DFT results

monoclinic FeDyGe2 (space group #11) by r²SCAN => E_f -0.5 eV atom⁻¹
LaSbOSe2 (space group P21/c), start: r²SCAN by GW (G0W0@r2SCAN) => computed band gap 1.4 eV; vs measured: LaSbOSe2 (P4/nmm): band gap 1.0 eV (powder, diffuse reflectance)
orthorhombic MgCN2 (space group #58) by r²SCAN => crystal density 2.55 g cm⁻³, energy above the lowest-energy combination of other phases 58 meV/atom, cohesion energy 5.42 eV atom⁻¹
hexagonal SnPt2Sb (space group #187) by r²SCAN => E_f -0.5 eV atom⁻¹
orthorhombic CrMn2Cl6 (space group #58) by r2SCAN+U => crystal density 3.05 g cm⁻³, energy above the lowest-energy combination of other phases 27 meV/atom
rhombohedral MgNaCl3 (space group #148) by HSE06 => computed band gap 6.8 eV
trigonal K2Rb4Cs3As3 (space group #164) by r2SCAN+rVV10 => total magnetic moment per atom 0.0 Bohr magnetons per atom
FrFeF4 (space group Pmma) by r2SCAN+U => computed band gap 3.6 eV